Computed values

SrNi10P6 (space group No. 62) by DFT-r2SCAN -> net magnetic moment μ 0.00 μB/atom
KBaBiO4 (space group No. 129) by r2SCAN+rVV10 -> net magnetic moment μ 0.00 μB/atom
Gd2WO6 (space group No. 19) by r2SCAN+U (remark: the magnetic order is undecided) -> net magnetic moment μ 0.00 μB/atom
Ca2Cu (space group No. 62) by optB88-vdW -> net magnetic moment μ 0.00 μB/atom
Sr3In8Sn3 (space group No. 71) by r2SCAN+rVV10 -> net magnetic moment μ 0.00 μB/atom
MgZn2Te3 (space group No. 44) by r2SCAN+rVV10 -> net magnetic moment μ 0.00 μB/atom
Cu4CdZnSn2S8 (space group P-42m) by DFT-r2SCAN -> net magnetic moment μ 0.00 μB/atom
SmMnSi2 (space group No. 63) by DFT-r2SCAN (remark: 4f moments left out) -> net magnetic moment μ 0.00 μB/atom; vs experiment: saturation moment per atom = 0.475 μB (powder, 4.2 K, magnetisation extrapolated to infinite field)